PET-OMat-S (machine-learned potential) run on Al2GaInSb4 (space group P-4m2, No. 115) finished: Hill-averaged shear modulus GH = 24.25 GPa, E_Hill = 61.32 GPa, c11 = 79.03 GPa, c12 = 17.08 GPa, c13 = 32.93 GPa, c33 = 66.13 GPa
WC run on Co4GdMg (space group F-43m, No. 216) (remark: not the ground state) finished: spin polarization near the Fermi level = -62.84 %, maximum local spin moment = 6.812 μB
r2SCAN+D3(BJ) run on BrPSn (space group P3m1, No. 156) finished: density = 4.728 g/cm^3, mean NN distance = 2.681 Å, unit-cell edge length a = 3.876 Å, cell parameter along the c axis = 6.199 Å, avg. NN distance at the P site (3 neighbors) = 2.518 Å
PBE+D3(BJ) run on InS (space group P-6m2, No. 187), under biaxial strain of +1.5% in the (0001) plane (remark: without LO-TO splitting) finished: maximum zone-center phonon frequency (no LO-TO splitting) = 282 cm⁻¹ [experimental value: unstrained InS (Pnnm): highest zone-centre phonon = 317.6 cm⁻¹ (single crystal, 300 K, Raman scattering)]